DFT results

Fe2TiO5 (space group Cmcm) by DFT (r2SCAN) → bulk modulus B 188 GPa
monoclinic CuGa<sub>2</sub>AsTe<sub>2</sub> (space group No. 8) by r2SCAN+rVV10 → bulk modulus B 61 GPa
orthorhombic NaLiBeF<sub>4</sub> (space group No. 62) by DFT (r2SCAN) → bulk modulus B 47 GPa
Hg8Cd15ReSe16S8 (space group P1, triclinic) by DFT (r2SCAN) → bulk modulus B 51 GPa
Ga6SnTe10 (space group C2) by r2SCAN+rVV10 → bulk modulus B 23 GPa; vs expt.: Ga6SnTe10 (P3121): bulk modulus = 21.6 GPa (polycrystal, 97% dense, 298 K, ultrasonic)
monoclinic Li<sub>2</sub>CuAlO<sub>4</sub> (space group No. 10) by DFT (r2SCAN) → bulk modulus B 145 GPa
tetragonal TaTe<sub>4</sub> (space group No. 130) by DFT (r2SCAN) → bulk modulus B 39 GPa
monoclinic Sr<sub>2</sub>PtZn<sub>3</sub> (space group No. 8) by DFT (r2SCAN) → bulk modulus B 43 GPa
CdC4N2H4Cl2 (space group C2/m) by r2SCAN+rVV10 → bulk modulus B 24 GPa
Hf12Sn3TcO32 (space group C2) by DFT (r2SCAN) → bulk modulus B 195 GPa
tetragonal Zn<sub>5</sub>Al<sub>4</sub> (space group No. 139) by DFT (r2SCAN) → bulk modulus B 91 GPa
triclinic AuZr<sub>7</sub>O<sub>16</sub> (space group No. 1) by DFT (r2SCAN) → bulk modulus B 197 GPa